First-principles data

With LDA, we obtain for C(N) (site 1 of 6) in GaAl₅N₆ (space group Cm) (8.33% C doping) a theoretical max. energy gap near EF of 2.930 eV and a theoretical E_gap (HOMO-LUMO) of 0.000 eV.
With HSE06@PBE, we obtain for neutral V(B) in cristobalite-type boron arsenate (space group I4̄) (supercell size: 30 atoms) (remark: doubtful) a theoretical max. energy gap near EF of 3.152 eV.
With HSE06, we obtain for Cd₃SeTe₂ (space group Cm) a theoretical max. energy gap near EF of 1.321 eV and a theoretical E_gap (HOMO-LUMO) of 1.321 eV.
With HSE06@PBE, we obtain for Y2O3 (space group R-3c) a theoretical max. energy gap near EF of 6.129 eV and a theoretical E_gap (HOMO-LUMO) of 6.129 eV. In experiments on Y2O3 (Ia-3), the optical gap is 5.61 eV (polycrystal, Tauc analysis of the UV absorption edge).
Calculations on GaAl₃N₄ (space group Pmc2₁) with HSEsol yield a theoretical max. energy gap near EF of 4.713 eV and a theoretical E_gap (HOMO-LUMO) of 4.713 eV. In experiments on Al0.75Ga0.25N (alloy, wurtzite, P63mc), the band gap is 5.25 eV (film, 300 K, deep-UV photoluminescence).
With HSE03, we obtain for AgZn₂InSe₄ (space group P1) a theoretical max. energy gap near EF of 0.677 eV and a theoretical E_gap (HOMO-LUMO) of 0.677 eV.
With HSE06@PBE, we obtain for Zn(Cd) in orthorhombic cadmium orthostannate (sublattice concentration 1/8) a theoretical max. energy gap near EF of 2.062 eV and a theoretical E_gap (HOMO-LUMO) of 2.062 eV.
Calculations on N(P) (site 1 of 3) in Al₂PAs (space group P3m1) (sublattice concentration 1/12) with PBE yield a theoretical max. energy gap near EF of 0.583 eV and a theoretical E_gap (HOMO-LUMO) of 0.583 eV.
Calculations on a neutral N vacancy in Ge3N4 (space group I-43d) (28-atom cell) with HSE06 yield a theoretical max. energy gap near EF of 1.879 eV and a theoretical E_gap (HOMO-LUMO) of 0.000 eV.
Calculations on a neutral Ge vacancy (site 1 of 2) in ScGe2NbO8 (space group I-4) (24-atom cell) with r2SCANh (remark: doubtful) yield a theoretical max. energy gap near EF of 1.690 eV.
Calculations on HfZr₃O₈ (space group Pmm2) with rSCAN yield a theoretical max. energy gap near EF of 4.675 eV and a theoretical E_gap (HOMO-LUMO) of 4.675 eV.
With HSE06, we obtain for K4ZnP2 (space group R-3m) a theoretical max. energy gap near EF of 1.641 eV and a theoretical E_gap (HOMO-LUMO) of 1.641 eV.
Calculations on anti-bixbyite beryllium phosphide with HSE06@PBE yield a theoretical max. energy gap near EF of 1.513 eV and a theoretical E_gap (HOMO-LUMO) of 1.513 eV.
With r2SCAN+D3(BJ), we obtain for Al(In) in InGa₃Se₄ (space group P3m1) (sublattice concentration 1/4) a theoretical max. energy gap near EF of 1.267 eV and a theoretical E_gap (HOMO-LUMO) of 1.267 eV.
With MS2, we obtain for PtGeO₃ (space group Cc) a theoretical max. energy gap near EF of 0.681 eV and a theoretical E_gap (HOMO-LUMO) of 0.681 eV.
With HSE06, we obtain for Cs2MnS2 (space group Ibam) a theoretical max. energy gap near EF of 2.992 eV, a theoretical E_gap (HOMO-LUMO) of 2.992 eV and a maximum atom-resolved spin moment of 4.413 μ_B.
Calculations on Sc₂YInAl₂N₆ (space group P1) with PBEsol yield a theoretical max. energy gap near EF of 2.358 eV and a theoretical E_gap (HOMO-LUMO) of 2.358 eV.
Calculations on a neutral Ga-on-P antisite (next to 3 B and 1 Ga) in GaBP2 (space group R3m) (under +1.6% of biaxial strain in the (0001) plane ({111} on the underlying cubic axes), 28-atom cell) with LDA (remark: doubtful) yield a theoretical max. energy gap near EF of 0.736 eV.
With PBEsol, we obtain for chalcopyrite magnesium silicon arsenide a theoretical max. energy gap near EF of 1.046 eV and a theoretical E_gap (HOMO-LUMO) of 1.046 eV. When MgSiAs2 (I-42d) is measured, the band gap is 1.83 eV.
Calculations on Ti substituting for In in delafossite CuInO2 (space group R-3m) (1 in 7) with PBEsol yield a theoretical max. energy gap near EF of 0.372 eV and a theoretical E_gap (HOMO-LUMO) of 0.000 eV.
Calculations on a neutral Ge-on-Si antisite (site 2 of 3) in Ge5Si3 (space group P1) (32-atom cell) with HSE06 yield a theoretical max. energy gap near EF of 1.118 eV and a theoretical E_gap (HOMO-LUMO) of 1.118 eV.
With LDA, we obtain for Pb(Al) in Ga₃AlN₄ (space group P3m1) (1-in-4 doping, with +3% equibiaxial strain parallel to (0001)) a theoretical max. energy gap near EF of 1.301 eV and a theoretical E_gap (HOMO-LUMO) of 0.000 eV. Experimentally, Ga3AlN4 (alloy, P63mc) has a band gap of 3.95 eV (film, 106 nm, 300 K, spectroscopic ellipsometry).
With HSE03, we obtain for K₂TaNbO₆ (space group P4/mmm) a theoretical max. energy gap near EF of 2.737 eV and a theoretical E_gap (HOMO-LUMO) of 2.737 eV. When KTa0.5Nb0.5O3 (alloy) is measured, the band gap is 3.6 eV.
Calculations on WMoS₂Se₂ (space group P6̄m2) with HSEsol (remark: doubtful: the step to a band edge, which was taken from another method's bands, may not hold here) yield a theoretical max. energy gap near EF of 1.009 eV and a theoretical E_gap (HOMO-LUMO) of 1.009 eV. Experimentally, WMoS2Se2 (alloy, P63/mmc) has an optical gap of 1.74 eV (nanostructure, UV-Vis absorbance).